compound, symmetry, system, theory, remark, result, experimental value
ordered CuIn0.5Ga0.5S2, I-42m, -, r2SCAN, -, unit-cell parameter a 5.427 Å; lattice constant c 10.77 Å; ρ_calc 4.604 g cm⁻³; average nearest-neighbor distance 2.323 Å, -
ZnCd4Mg2S7, R3m, same cell size and shape as Mg2Cd4ZnSe7, HSE12s, -, calculated energy band gap 2.23 eV, -
Au2CuPd2Sn, R3m, -, HSE06, -, calculated energy band gap 0.00 eV, -
BiAgFr2Br5Cl, I4mm, -, GAM, doubtful: it includes the strain energy of another functional's geometry, ΔHf -1.23 eV atom⁻¹, -
InCdCuS3, Cm, -, r2SCAN, doubtful: the gap is so narrow that the bands may be inverted, hole conductivity effective mass (directional harmonic mean) 0.255 mₑ, -
Cu3N, Pm-3m, +1.6% biaxial strain in the (110) plane, r2SCAN, without LO-TO splitting, highest phonon wavenumber at q = 0 (without LO–TO splitting) 679 cm-1, "Cu3N (cubic anti-ReO3, Pm-3m): highest zone-centre phonon 629.1 cm⁻¹ (film, FTIR reflectivity and transmissivity)"
rhombohedral Sb2Te3, R-3m, +1.2% shear strain between [1-100] and [11-20], LDA, -, lowest zone-center optical phonon frequency (negative if imaginary) 51.83 cm-1, -
In2Cu2B, Immm, -, PET-MAD-S 1.6 (machine-learned potential), -, lowest zone-center optical phonon frequency (negative if imaginary) 89.48 cm-1, -